PBEsol+DMFT run on Cr4SbP7 in P1, pressurized to 20 GPa finished: maximum long-time d-shell magnetic moment in the paramagnetic phase = 0.119 Bohr magnetons, largest instantaneous d-shell magnetic moment = 1.827 Bohr magnetons, quasiparticle mass enhancement = 1.145
HSE06+D3 run on In3GaTeSe2S in P2/m, shear strain of +1.5% between the [100] and [010] directions finished: ⟨d_NN⟩ = 2.566 angstrom, shortest S–neighbor distance in the first coordination shell = 2.421 angstrom, longest S bond length in the first coordination shell = 2.578 angstrom
DFT (PBEsol) run on Mg2CuGaSe4 in I-4, pressurized to 2 GPa finished: median optical transition energy E_med = 5.138 eV
r2SCAN meta-GGA run on Ti2VMo2 in R-3m, pressurized to 6 GPa finished: V/N = 14.9 Å³/atom
r2SCAN+rVV10 run on Y2PdAu3Ga4 in P-4m2, lattice fixed to that of Y2PdCu3Ga4 finished: average DOS within approximately ±0.2 eV of the Fermi level = 0.413 states/eV per atom
optB86b-vdW+U run on KNaPuCl6 in Cm finished: total magnetic moment per atom = 0.44 μB/atom
r2SCAN+D3(BJ) run on MgPSe3 in R-3 finished: a-axis length = 6.373 angstrom, c = 20.15 angstrom, ρ = 4.107 g/cc, ⟨d_NN⟩ = 2.298 angstrom [observed: a = 6.392, c = 20.146 Å (295 K, powder X-ray diffraction)]
DFT (PBEsol) run on ScNaSnS4 in Imma (remark: without LO-TO splitting) finished: maximum zone-center phonon frequency (no LO-TO splitting) = 335 cm⁻¹
DFT (PBEsol) run on Pt7In in Fm-3m finished: bulk elastic modulus = 258 GPa
HSE03 run on FeMg6Ge2 in P-62m, -3% biaxial strain in the (11-20) plane finished: total magnetic moment per atom = 0.30 μB/atom
DFT (PBEsol) run on MnFe3Co3 in Fmm2, -1.2% strain applied along the [010] axis finished: average DOS within approximately ±0.2 eV of the Fermi level = 1.224 states/eV per atom, spin polarization near the Fermi level = -19.33 %, largest atomic spin magnetic moment = 2.565 Bohr magnetons, energy relative to the unstrained structure = 1.474 meV per atom, uniaxial stress (+ tensile, − compressive) = -3.152 GPa
r2SCAN meta-GGA run on Pd5Cu4 in I4/mmm, (100) plane strained biaxially by +2%, remaining dimensions unchanged finished: average DOS within approximately ±0.2 eV of the Fermi level = 0.709 states/eV per atom, energy relative to the unstrained structure = 12.16 meV per atom, average in-plane stress (σ_xx + σ_yy)/2 (tensile > 0) = 6.820 GPa
DFT (PBEsol) run on C4H12CdI2N4O4 in Fdd2 (remark: doubtful: it includes the strain energy of another functional's geometry) finished: E_form = -0.60 eV per atom
DFT-LDA run on YN2 in Fm-3m (remark: doubtful: the cell is unstable against strain in DFT) finished: elastic constant C11 = 0.57 GPa, elastic constant C12 = 220.2 GPa, elastic constant C44 = 60.52 GPa
HSE06 hybrid DFT run on CdSc2Zr in P4/mmm finished: calculated E_gap = 0.00 eV
DFT (PBEsol) run on MnCu2Sb in Fm-3m finished: total magnetic moment per atom = 0.95 μB/atom